First-principles data

crystal; space group; system; method; remark; result; experiment
ordered Ga0.2Al0.8Sb; R3m, no. 160; -; r²SCAN+rVV10; -; cell volume per atom 29.1 Å3/atom; -
BaBi2; P21/m, no. 11; -; r²SCAN+rVV10; -; cell volume per atom 37.4 Å3/atom; -
rock-salt LiBr; Fm-3m, no. 225; -; DFT (r2SCAN); -; cell volume per atom 20.6 Å3/atom; volume 20.81 Å³/atom (diffraction)
Bi5Ga2O12; C2/m; -; DFT (r2SCAN); the magnetic order is undecided; "highest magnetic moment on any atom 0.09 μB; net magnetization 0.04 T; Fermi-level spin polarization magnitude 70 %; energy by which FM order is favored over the best competing order 1 meV per magnetic atom"; -
AgMg2AlTe4; I-42m, no. 121; -; HSEsol; -; net spin moment 0.00 μ_B/atom; -
Pr3Th5As8; R-3m, no. 166; nitrogen at an interstitial site; r²SCAN+rVV10; sensitive to the k-mesh; binding energy of a single interstitial N atom 1.26 eV; -
AgZn3InS5; P1, no. 1; -; r²SCAN+rVV10; -; "G 25 GPa; elastic modulus (E) 67 GPa"; -
VO; Pmmn, no. 59; (101)-oriented surface; r²SCAN+U+rVV10; -; surface energy 1.63 J m⁻²; -
Cu15Hg8ReSi8Te24S8; P1, no. 1; (01-1)-oriented surface; r²SCAN+rVV10; -; surface energy 0.47 J m⁻²; -
perovskite DyGaO3; -; -; r²SCAN+rVV10; 4f moments left out; net spin moment 0.00 μ_B/atom; -
Ir2Si; Pnma, no. 62; (012)-oriented surface; DFT (r2SCAN); -; work function Φ 5.07 eV; -
NaHf3Te6; P-3m1, no. 164; -; rev-vdW-DF2; -; "density 7.59 g/cm³; E_hull (compound itself excluded from the hull) 0 meV per atom; D(E_F) 0.34 per eV per atom"; -